First-principles data

HSEsol run on Ba3HfO5 (space group I4/mcm, No. 140) finished: computed energy gap = 3.8 eV
DFT (PBE) run on ordered Mg0.5Zn0.5O (space group R3m, No. 160), (0001) in-plane biaxial strain of +3% finished: ε(0) = 9
HSE06@PBE run on Ca2SbCl (space group P3m1, No. 156) finished: computed direct band gap = 1.920 eV
DFT-LDA run on CoFe (space group Cmmm, No. 65) finished: V/N = 11 Å³ per atom [expt.: CoFe (Pm-3m): volume = 11.66 Å³/atom (diffraction)]